Calculated properties

[PET-MAD-S 1.6 (machine-learned potential)] CsLi2P [R-3m]: average volume per atom = 25.4 Å^3/atom
[PBEsol] YPdSn intermetallic [P-62m]: average volume per atom = 21.1 Å^3/atom
[LDA] chalcopyrite cadmium germanium diphosphide [I-42d]: average volume per atom = 21.6 Å^3/atom [measured: volume 22.15 Å³/atom (diffraction)]
[AM05] tetragonal rutile tin(IV) oxide, uniaxial strain ∥ [110]: +1.6%: average volume per atom = 12.4 Å^3/atom [measured: unstrained SnO2 (P42/mnm): volume 11.91 Å³/atom (diffraction)]
[r2SCAN] indium aluminum nitride (In5AlN6) [R3]: average volume per atom = 14.6 Å^3/atom
[r2SCAN+SOC] titanium germanide (Ti2Ge) [I4/mcm]: average volume per atom = 16.1 Å^3/atom
[MACE-MPA-0 (machine-learned potential)] TiZn3 intermetallic [P63/mmc]: average volume per atom = 14.9 Å^3/atom [measured: TiZn3 (Pm-3m): volume 15.20 Å³/atom (diffraction)]
[HSE06] Zr2Mo [P-3m1]: average volume per atom = 19.9 Å^3/atom